Calculated properties

According to DFT-PBEsol, CsLiSe (P42/mmc) (remark: without LO-TO splitting) has a highest phonon wavenumber at q = 0 (without LO–TO splitting) of 183 cm^-1.

According to DFT-PBEsol, LaCuSnS3 (P21/m) (+2% biaxial strain in the (001) plane) (remark: without LO-TO splitting) has a highest phonon wavenumber at q = 0 (without LO–TO splitting) of 280 cm^-1.

At the DFT-r2SCAN level, K3In2I5 (I4/mmm) (remark: without LO-TO splitting) shows a highest phonon wavenumber at q = 0 (without LO–TO splitting) of 119 cm^-1.

At the PET-MAD-S 1.6 (machine-learned potential) level, Li2MgHgF6 (R3) (remark: without LO-TO splitting) shows a highest phonon wavenumber at q = 0 (without LO–TO splitting) of 450 cm^-1.

According to DFT-r2SCAN, Mg4AuSn (I422) (remark: without LO-TO splitting) has a highest phonon wavenumber at q = 0 (without LO–TO splitting) of 262 cm^-1.

According to MACE-MPA-0 (machine-learned potential), Y3TaS7 (Cmcm) (remark: without LO-TO splitting) has a highest phonon wavenumber at q = 0 (without LO–TO splitting) of 422 cm^-1.

According to DFT-r2SCAN, VO2(R) (remark: without LO-TO splitting) has a highest phonon wavenumber at q = 0 (without LO–TO splitting) of 645 cm^-1. In the lab, VO2 (low-temperature phase, P21/c) shows a highest zone-centre phonon of 710 cm⁻¹ (infrared-active, E perpendicular to a_m, infrared spectroscopy).

At the PET-OMat-S (machine-learned potential) level, Li2ZnSnSe2Te2 (C2) (remark: without LO-TO splitting) shows a highest phonon wavenumber at q = 0 (without LO–TO splitting) of 344 cm^-1.

At the DFT-PBEsol level, AlNiCu4 (P4/mmm) (remark: doubtful: it relaxed to a cell whose proportions differ from the given one's by over 8%; without LO-TO splitting) shows a highest phonon wavenumber at q = 0 (without LO–TO splitting) of 310 cm^-1.

At the DFT-r2SCAN level, Ru5Ni (P4/mmm) (lattice fixed to that of Fe5Ni) (remark: without LO-TO splitting) shows a highest phonon wavenumber at q = 0 (without LO–TO splitting) of 296 cm^-1.

According to DFT-r2SCAN, AgBS2 (C2/m) (lattice fixed to that of AgBSe2) (remark: without LO-TO splitting) has a highest phonon wavenumber at q = 0 (without LO–TO splitting) of 682 cm^-1.

According to DFT-HSE06, GaBP2 (P3m1) (remark: without LO-TO splitting) has a highest phonon wavenumber at q = 0 (without LO–TO splitting) of 759 cm^-1.

At the PET-OMAD-S (machine-learned potential) level, ScTiSnN (P-3m1) (remark: without LO-TO splitting) shows a highest phonon wavenumber at q = 0 (without LO–TO splitting) of 540 cm^-1.

According to DFT-HSE06, HfTiOS (P63mc) (remark: without LO-TO splitting) has a highest phonon wavenumber at q = 0 (without LO–TO splitting) of 412 cm^-1.

At the SG4 level, CaMgZn2Ga (I-4m2) (remark: without LO-TO splitting) shows a highest phonon wavenumber at q = 0 (without LO–TO splitting) of 256 cm^-1.

At the DFT-PBEsol level, MgLa2TiO6 (R-3) (remark: without LO-TO splitting) shows a highest phonon wavenumber at q = 0 (without LO–TO splitting) of 719 cm^-1. In experiments on MgLa2TiO6 (P21/c), the highest zone-centre phonon is 722.2 cm⁻¹ (powder, Raman).

According to DFT-PBEsol, FeIn2Si (P63/mmc) (remark: without LO-TO splitting) has a highest phonon wavenumber at q = 0 (without LO–TO splitting) of 351 cm^-1.

According to HISS, Mo2P3 (P-6m2) ((0001) biaxial strain, ε∥ = +2.25%, ε⊥ = 0) (remark: without LO-TO splitting) has a highest phonon wavenumber at q = 0 (without LO–TO splitting) of 579 cm^-1.

At the DFT-r2SCAN level, Be2Zn2STe3 (Pmm2) (remark: without LO-TO splitting) shows a highest phonon wavenumber at q = 0 (without LO–TO splitting) of 515 cm^-1.

According to DFT-PBEsol, Cu2TiSTe2 (C2/m) (remark: without LO-TO splitting) has a highest phonon wavenumber at q = 0 (without LO–TO splitting) of 320 cm^-1.

According to DFT-PBEsol, 2H-SiC (-0.5% [11-20] uniaxial strain) (remark: without LO-TO splitting) has a highest phonon wavenumber at q = 0 (without LO–TO splitting) of 831 cm^-1. In experiments on unstrained SiC (3-layer polytype, F-43m), the highest zone-centre phonon is 795 cm⁻¹ (Raman).

According to MACE-MPA-0 (machine-learned potential), CaNiSn3 (I4mm) (remark: without LO-TO splitting) has a highest phonon wavenumber at q = 0 (without LO–TO splitting) of 224 cm^-1.

According to DFT-PBEsol, NbAuAl (I4mm) (remark: without LO-TO splitting) has a highest phonon wavenumber at q = 0 (without LO–TO splitting) of 322 cm^-1.

At the DFT-PBEsol level, BeLi2SiTe4 (I-4) (remark: without LO-TO splitting) shows a highest phonon wavenumber at q = 0 (without LO–TO splitting) of 458 cm^-1.